Calculated properties

A (010)-oriented surface of monoclinic ordered AlP₀.₄As₀.₄Sb₀.₂ (Cm) (4.0 Å slab) was studied in DFT-PBEsol, where its E_vac − E_VBM equals 5.62 eV.

A (010)-oriented surface of orthorhombic GeS₂ (Fdd2) (15.0 Å slab) was studied in HISS, where its E_vac − E_VBM equals 7.43 eV.

A (110)-oriented surface of cubic KF (Pm3̄m) (9.0 Å slab) was studied in LAK, where its E_vac − E_VBM equals 5.86 eV. Experiment gives KF (Fm-3m) an ionisation energy of 10.44 eV (photoelectric threshold).

Within DFT-r2SCAN, the (10-10) surface of RbNiBr3 (P63/mmc) (6.3 Å film) (remark: not the ground state) is found to have an E_vac − E_VBM of 5.47 eV.

Within HISS, a (112̄0)-oriented surface of trigonal TlSbTeO₆ (P312) (10.6 Å slab) is found to have an E_vac − E_VBM of 8.38 eV.

A slab cut parallel to the (110) plane of SnCaO₃ (roughly 12 angstroms thick, using the ordered phase's crystallographic axes, outermost calcium atoms replaced by lead) was studied in PBEsol+D3(BJ), where its E_vac − E_VBM equals 5.77 eV.

Within DFT-r2SCAN, the (100) surface of GaMoO4F (P4/nmm) (13.6 Å film) is found to have an E_vac − E_VBM of 8.41 eV.

Within DFT-HSE06, a slab cut parallel to the (101) plane of Sr₂Sb₂Te (around 12 Å in thickness, indices relative to the ordered structure's axes) is found to have an E_vac − E_VBM of 2.75 eV.

Within DFT-HSE06, a (112̄0)-oriented surface of trigonal ordered Ga₀.₅Al₀.₅P₀.₇₅As₀.₂₅ (P3m1) (7.8 Å slab) is found to have an E_vac − E_VBM of 6.09 eV.

A freestanding sheet of monoclinic Sb₂S₃ (P2₁/m) (thickness 1 layer) was studied in r2SCAN+D3(BJ), where its E_vac − E_VBM equals 5.24 eV.

A freestanding sheet of rhombohedral CdBr₂ (R3̄m) (thickness 1 layer) was studied in rVV10, where its E_vac − E_VBM equals 7.31 eV.

Within DFT-PBEsol, a (001)-oriented surface of cubic ZrS₂ (Fd3̄m) (7.7 Å slab) is found to have an E_vac − E_VBM of 5.74 eV. In experiments on ZrS2 (P-3m1), the ionisation energy is 6.9 eV (single crystal, (001) face, photoemission threshold).

Within DFT-HSE06, a (001)-oriented surface of orthorhombic Sc₂S₃ (Fddd) (21.8 Å slab) is found to have an E_vac − E_VBM of 6.07 eV.

Within DFT-r2SCAN, a (100)-oriented surface of orthorhombic HgSe (Pmmn) (6.5 Å slab) is found to have an E_vac − E_VBM of 5.74 eV. Measurements on HgSe (F-43m) find an ionisation energy of 5.8 eV (photoelectric threshold).

The (11-20) surface of Mg2Cd3S3Te2 (R3m) (4.3 Å film) was studied in DFT-HSE06, where its E_vac − E_VBM equals 6.49 eV.

Within DFT-HSE06, a freestanding sheet of orthorhombic SnLiBr₃ (Cmc2₁) (layer count 2) is found to have an E_vac − E_VBM of 6.87 eV.